fluorite-type LuH2 (Fm-3m)
functional: WC
frequency of the lowest Γ-point optical mode (negative values denote imaginary frequencies): 1020 1/cm

tetragonal Be₂RuPt (P4/mmm)
functional: PW91
mean atomic volume: 11.2 Å³ per atom

CsCl-type CsAu (Pm-3m), at 2 GPa
functional: PET-OMAD-S+D3(BJ) (machine-learned potential)
mean atomic volume: 30.0 Å³ per atom
lab value: CsAu (Pm-3m) at ambient pressure: volume = 38.71 Å³/atom (diffraction)

monoclinic Hf₂TiVO₈ (Cm), -2.25% uniaxial strain along [001]
functional: CHGNet 0.3.0+D3(BJ) (machine-learned potential)
total energy per atom referenced to zero strain: 2.751 meV per atom
σ (uniaxial, tension positive): -2.934 GPa

Pu2C3-type yttrium sesquicarbide, +2.25% biaxial strain in the (001) plane
functional: DFT (PBEsol)
mean atomic volume: 14.0 Å³ per atom

cubic BaCaTi₂O₆ (Fm3̄m), -2.4% biaxial strain in the (001) plane
functional: PET-OMat-S+D3(BJ) (machine-learned potential)
mean atomic volume: 11.8 Å³ per atom

monoclinic LiCrO₂ (lithium chromium oxide) (C2/m)
functional: DFT (PBEsol)
directional harmonic mean hole mass ⟨1/m_h*⟩⁻¹: 2.187 m_0
maximum atom-resolved spin moment: 2.607 μB
lab value: LiCrO2 (R-3m): ordered moment = 2.68 μB (for Cr, neutron diffraction)

trigonal Ca₃P₂ (calcium phosphide) (P3̄m1), -2% uniaxial strain along [11-20]
functional: GW (G0W0 from PBE)
computed energy gap: 2.14 eV

orthorhombic Rb₂Na₃FeO₄ (Ibam)
functional: PBE+U
a-axis length: 5.607 Å
cell parameter along the b axis: 10.99 Å
c lattice constant: 12.19 Å

WMoSiN (Pmm2)
functional: DFT (PBEsol)
electronic density of states near the Fermi level (within about 0.2 eV): 0.433 states/eV per atom
⟨v_F⟩: 3.721 10⁵ m/s

tetragonal PbSrTi₂O₆ (P4mm)
functional: WC
remark: doubtful
effective mass of electrons: 0.60 m_0

MgOsO3 (R-3)
functional: DFT (PBE)
crystal density: 8.149 g/cm3
average nearest-neighbor distance: 1.998 Å
a-axis length: 4.969 Å
c lattice constant: 15.01 Å
mean distance between the osmium site and the 6 closest atoms: 2.050 Å